DFT results

tetragonal RbSr3AsSe2 (P4/mmm), (001) biaxial strain, ε = -1% / PET-OMat-S (machine-learned potential) / mean atomic volume 37.0 Å3/atom
orthorhombic PtCu2Al3 (Fmm2) / EAM (force field) / mean atomic volume 14.7 Å3/atom
trigonal SbBP2 (P-3m1) / PBE+D3(BJ) / mean atomic volume 16.9 Å3/atom
Na2TaNbO6 (P4mm) / DFT (PBEsol) / mean atomic volume 12.3 Å3/atom
monoclinic W3NbSe2Te6 (Pm) / PBE+D3(BJ) / mean atomic volume 23.7 Å3/atom
tetragonal LiNaO (I4/mmm) / MACE-MPA-0+D3(BJ) (machine-learned potential) / mean atomic volume 14.2 Å3/atom
trigonal CsRbZrF6 (P-3m1) / r2SCAN meta-GGA / mean atomic volume 18.4 Å3/atom
hexagonal HfTiN2 (P-6m2) / rSCAN / mean atomic volume 10.5 Å3/atom
tetragonal CTiO4 (I41/amd) / DFT (PBE) / mean atomic volume 8.6 Å3/atom
Zr3AlC2 MAX phase / DFT (PBEsol) / mean atomic volume 15.6 Å3/atom
trigonal SiGe (P-3m1) / revPBE / mean atomic volume 22.4 Å3/atom
rhombohedral ScInAl2O6 (R3), (10-10) biaxial strain, ε = -2% / DFT (PBEsol) / mean atomic volume 9.7 Å3/atom
brookite titanium(IV) oxide, (001) biaxial strain, ε = +2.4% / DFT-LDA / mean atomic volume 10.7 Å3/atom [observed: unstrained TiO2 (Pbca): volume = 10.72 Å³/atom (diffraction)]
SOD-magnesium monoxide / PET-OMAD-S (machine-learned potential) / mean atomic volume 14.6 Å3/atom [observed: MgO (Fm-3m): volume = 9.35 Å³/atom (300 K, diffraction)]
cubic TmAu (Pm-3m) / DFT (PBE) / mean atomic volume 23.5 Å3/atom [observed: volume = 21.80 Å³/atom (diffraction)]
AsF5 (I4/m), at 1.5 GPa / DFT-LDA / mean atomic volume 10.9 Å3/atom [observed: AsF5 (P63/mmc) at ambient pressure: volume = 15.42 Å³/atom (diffraction)]
rhombohedral HgZnS2 (R3m) / Stillinger-Weber (force field) / mean atomic volume 22.3 Å3/atom
trigonal Cd2AsBr (P3m1) / PET-OMat-S+D3(BJ) (machine-learned potential) / mean atomic volume 31.1 Å3/atom
LuIn3 (Pm-3m), -1.2% biaxial strain in the (001) plane / CHGNet 0.3.0 (machine-learned potential) / mean atomic volume 24.4 Å3/atom [observed: unstrained LuIn3 (Pm-3m): volume = 23.59 Å³/atom (diffraction)]
CuAl5 (Pmmn), at 1.5 GPa / DFT (PBEsol) / mean atomic volume 15.1 Å3/atom
monoclinic CoNiO2 (P2/m) / PET-OMat-S (machine-learned potential) (remark: doubtful) / mean atomic volume 9.6 Å3/atom
B2 ZrRu (Pm-3m) / r2SCAN meta-GGA / mean atomic volume 17.3 Å3/atom [observed: volume = 17.16 Å³/atom (diffraction)]
trigonal CdZnO2 (P3m1) / DFT (PBEsol) / mean atomic volume 13.9 Å3/atom
monoclinic TaIrO4 (P21/c), pressurized to 5 GPa / DFT (PBEsol) / mean atomic volume 10.0 Å3/atom
Cs2AuAlI6 (P4/mmm) / DFT (PBE) / mean atomic volume 40.9 Å3/atom
orthorhombic GeSiO4 (Ima2), pressurized to 3 GPa / rigid-ion Morse (force field) / mean atomic volume 16.1 Å3/atom
SnSi5 (P3m1) / DFT-LDA / mean atomic volume 21.5 Å3/atom
Na2ReMoO6 (R-3) / vdW-DF-cx / mean atomic volume 11.5 Å3/atom
hexagonal Ca3Ag3As2P (P-62m) / PET-OMat-S+D3(BJ) (machine-learned potential) / mean atomic volume 20.2 Å3/atom
tetragonal PbZrS2F2 (P4mm) / DFT (PBEsol) / mean atomic volume 16.8 Å3/atom
trigonal CrMoN2 (P-3m1) / DFT (PBE) (remark: doubtful) / mean atomic volume 9.1 Å3/atom
tetragonal AgSn (P4/mmm) / DFT (PBEsol) / mean atomic volume 20.8 Å3/atom